First-principles data

Compound & Symmetry & Case & Functional & Remark & Result & experiment \\
\hline
Mo$_3$Nb$_2$(100) surface & C2/m & thickness t = 13.0 Å & DFT (PBEsol) & - & near-Fermi-level density of states (DOS, window half-width ≈ 0.2 eV) 0.724 states/eV per atom & - \\
ordered Sn$_{0.75}$Si$_{0.25}$ & P$\bar{4}$m2 & - & DFT (PBE) & - & calculated density 4.993 g/cm3; average nearest-neighbor distance ⟨d$_{NN}$⟩ 2.711 Å; mean nearest-neighbour (NN) distance of silicon for a coordination number of 4 2.672 Å; mean nearest-neighbour (NN) distance of tin for a coordination number of 4 2.776 Å & - \\
HfTa2NbO8 & Imm2 & (010) surface, 3.5 Å film & DFT (r2SCAN) & - & computed bandgap 0.00 eV & - \\
Be4Se3S & P-43m & - & DFT (PBE) & - & lattice parameter along the a axis 5.105 Å & - \\
GaInO$_4$Zn & R3m & - & vdW-DF-cx & - & computed maximum bandgap in the neighbourhood of the Fermi energy 1.428 eV; computed energy gap between occupied and unoccupied states 1.428 eV & GaInO4Zn (R-3m): band gap 3.27 eV (powder, optical gap) \\
Se$_2$Si & Ibam & - & PBE+D3(BJ) & - & lattice parameter along the a axis 5.857 Å; lattice parameter b 9.490 Å; unit-cell edge length c 5.838 Å; calculated density 3.808 g/cm3; average nearest-neighbor distance ⟨d$_{NN}$⟩ 2.295 Å; mean nearest-neighbour (NN) distance of silicon for a coordination number of 4 2.295 Å & a = 6.003 Å (quoted from Pearson's Handbook, on the paper's own axes), density 3.65 g/cm³ \\
ordered Hf$_{0.5}$Ti$_{0.5}$S$_2$ & P2/m & - & r2SCAN+D3(BJ) & doubtful & conduction-band effective mass 0.65 m0 & - \\
hafnon (HfO$_4$Si) & - & P$_{O}$, sublattice concentration 1/24 & DFT (PBE) & - & energy of substitution 8.38 eV & - \\